Mg2YAg3 [P4/mmm], on the lattice of Mg2YPd3; r2SCAN; computed band gap: 0.00 eV
Mo4W3Al [Pmmm]; r²SCAN+SOC; computed band gap: 0.00 eV
LaLu3Te4F4 [Imm2]; TASK; computed band gap: 1.87 eV
NbW2Mo2C5 [P3m1]; HSE06; computed band gap: 0.00 eV
Zr2Ge [P4/nmm]; r²SCAN+SOC; computed band gap: 0.00 eV
Ga3P2As [P3m1], -2.25% biaxial strain in the (0001) plane; PBEsol+D3; computed band gap: 1.08 eV
WFe3Si2 [P4/mmm], -0.75% uniaxial strain along [100]; PBEsol; computed band gap: 0.00 eV
Cu2ZnSnS2Te2 [Fmm2], at 4 GPa; HISS; computed band gap: 0.91 eV
Li3Te2 [P-3m1]; HISS; computed band gap: 0.00 eV
scheelite CaWO4, +0.75% shear strain between [001] and [110]; HSE06 (remark: doubtful: the cell may not be fully relaxed); computed band gap: 5.71 eV
Ga4AlP4As [Imm2]; optB86b-vdW; computed band gap: 1.43 eV
YScV2O8 [I-4]; r2SCAN; computed band gap: 2.86 eV
3R-AgAlO2; HSE06; computed band gap: 2.80 eV [experiment: band gap 3.2 eV (3-layer polytype, powder, diffuse reflectance)]
NaLaTe2 [R-3m]; DD-RSH-CAM; computed band gap: 2.28 eV
KGeH3 [R3m]; GW (G₀W₀@r²SCAN); computed band gap: 3.31 eV
PbCd3TeSSe2 [Cm]; HSEsol; computed band gap: 1.86 eV
CaGaN [P4/mmm]; HSE06; computed band gap: 0.00 eV
MgZn2S3 [Imm2], on the lattice of MgZn2Se3; HISS; computed band gap: 3.51 eV
Hf3TaN3 [R3m]; HSEsol; computed band gap: 0.00 eV
Ag2ScGaSe2Te2 [C2]; HSE06; computed band gap: 1.88 eV
BaGa2Se4 [I4/m]; HSE06; computed band gap: 3.17 eV
Mo2CuC [P63/mmc]; r2SCAN; computed band gap: 0.00 eV
LaAuS2 [P21/m]; HSEsol; computed band gap: 2.20 eV
GeBiTe2Se [C2]; evGW0@r²SCAN; computed band gap: 0.92 eV
Pb3Zn3Te4Se2 [P1]; HISS; computed band gap: 1.13 eV
Ti2NbBi [P4/mmm]; HSE06; computed band gap: 0.00 eV
Tl2PdCl3Br [Amm2]; PBEsol; computed band gap: 0.69 eV
Cs3BS2O [Pm]; DD-r²SCANH; computed band gap: 4.20 eV
Ag2CdSnBr6 [R3]; evGW0@r²SCAN; computed band gap: 3.48 eV
Ba4Zr3PbO12 [Im-3m], -0.8% uniaxial strain along [111]; PBEsol; computed band gap: 2.41 eV
MgHgGe2As4 [I-4], +2.4% uniaxial strain along [001]; r2SCAN; computed band gap: 0.33 eV
Ta2RhCo [P4/mmm]; PBEsol; computed band gap: 0.00 eV